compound & space group & case & observed & functional & remark & result \\
\hline
copper magnesium tin sulfide & P-3m1, No. 164 & 6 GPa & Cu2MgSnS4 (I-42m) at ambient pressure: band gap = 1.6 eV & PBE & - & calculated band gap 0.0 eV \\
GeBi2Se2Te2 & - & ultrathin sheet & - & PBE0@PBE & - & calculated band gap 1.0 eV \\
CoFe3B4 & Pm, No. 6 & - & - & PET-OMat-S (machine-learned potential) & - & E_f -0.4 eV/atom \\
IrCu3Al8 & C222 & -3% biaxial strain in the (010) plane & - & PBE & - & calculated band gap 0.0 eV \\
VNb2TaO10 & Pm, No. 6 & ε_[010] = -1%, uniaxial & - & PBEsol+U & - & calculated band gap 1.6 eV \\
cotunnite-type tin(II) chloride & Pnma, No. 62 & - & volume = 26.49 Å³/atom (diffraction) & rev-vdW-DF2 & - & cell volume per atom 26 Å^3/atom \\
sodium nitrate & R32, No. 155 & - & - & PBEsol & - & calculated smallest valence-to-conduction band gap at the same k-point 3.346 eV \\
Hf3ZrSe8 & - & sheet & - & r2SCAN & - & ionization energy 6.0 eV \\
Cd3Na2Te4 & P-43m, No. 215 & - & - & optB88-vdW & - & mh* (harmonic average over directions) 0.241 mₑ \\
silicon carbide & P3m1, No. 156 & - & SiC (6H): band gap = 3.02 eV (at low temperature) & PBE & - & calculated band gap 1.7 eV \\
TiZrHfSiO8 & P2, No. 3 & +2% (100) biaxial strain, out-of-plane dimension fixed & - & r2SCAN & - & average nearest-neighbor distance 1.905 Å; d_min(O–first shell) 1.820 Å; longest O bond length in the first coordination shell 2.379 Å \\
TlAgS & Pnma, No. 62 & - & - & PBEsol & doubtful: the gap is so narrow that the bands may be inverted & electron effective mass m* 0.29 mₑ \\
SnHfO4 & Cmmm, No. 65 & - & - & LDA & - & calculated smallest valence-to-conduction band gap at the same k-point 2.468 eV \\
NaMnF3 & Pm-3m & - & - & PBE & - & net spin moment 0.0 μB per atom \\
bismuth tantalate & I41/amd, No. 141 & - & - & SevenNet-0 (machine-learned potential) & - & E − E(Cmmm) -10.24 meV per atom \\
NbTaO5 & Pm, No. 6 & ε_[001] = +2%, uniaxial & - & MACE-MPA-0 (machine-learned potential) & doubtful & strain energy 1.926 meV per atom; uniaxial normal stress (compression negative) 2.108 GPa \\
tetragonal lanthanum oxyfluoride & P4/nmm, No. 129 & - & volume = 16.32 Å³/atom (diffraction) & PBE & - & cell volume per atom 16 Å^3/atom \\
wurtzite cadmium selenide & P63mc, No. 186 & - & volume = 28.05 Å³/atom (diffraction) & rVV10 & - & cell volume per atom 30 Å^3/atom \\
Sn2GeSi & R3m, No. 160 & - & - & r2SCAN & - & D(E) averaged from about 0.2 eV below to about 0.2 eV above EF 0.138 states/eV per atom \\
AlGa2In3P6 & C2, No. 5 & lattice parameters set to In3Ga2AlAs6 values & - & HSEsol & - & calculated smallest valence-to-conduction band gap at the same k-point 1.254 eV \\
clausthalite (lead(II) selenide) & - & - & volume = 28.71 Å³/atom (diffraction) & LDA & - & cell volume per atom 27 Å^3/atom \\
TiCaO2Se & P3m1, No. 156 & - & - & MACE-MPA-0 (machine-learned potential) & - & bulk modulus B0 103 GPa \\
ZnCdTeSe & R3m, No. 160 & under +2.4% shear between [1-100] and [0001] & - & PET-OMAD-S+D3(BJ) (machine-learned potential) & - & strain energy 0.713 meV per atom; shearing stress 0.350 GPa \\
SnTiSr2O6 & I4/m, No. 87 & ε_[100] = +0.8%, uniaxial & - & PBEsol & without LO-TO splitting & top zone-centre optical mode 783 1/cm \\
Pd3PtTi4Si8 & Pm, No. 6 & - & - & PBE & - & D(E) averaged from about 0.4 eV below to about 0.4 eV above EF 0.487 states/eV per atom \\
rutile hafnium dioxide & - & - & - & LDA & doubtful: it includes the strain energy of another functional's geometry & E − E_fluorite 23.80 meV per atom \\
ScAlN2 & Pna21 & - & - & PBEsol & - & E_f -1.6 eV/atom \\
ZnMnTe2 & R-3m, No. 166 & ε_[0001] = +0.8%, uniaxial & - & PBEsol & - & average Poisson strain -0.329 % \\
TaSiC2 & P63mc, No. 186 & (0001)-plane biaxial strain: +2.4% & - & PBEsol & - & lattice strain perpendicular to the (0001) planes -1.816 % \\
C54 Al2Ru & - & - & - & r²SCAN0 & - & calculated smallest valence-to-conduction band gap at the same k-point 2.550 eV \\
Si2CGe & I-42d, No. 122 & - & - & PBEsol & - & cell volume per atom 15 Å^3/atom \\
Pb2Si3C3Sn2 & R3m, No. 160 & - & - & PBE & - & E_f 0.6 eV/atom \\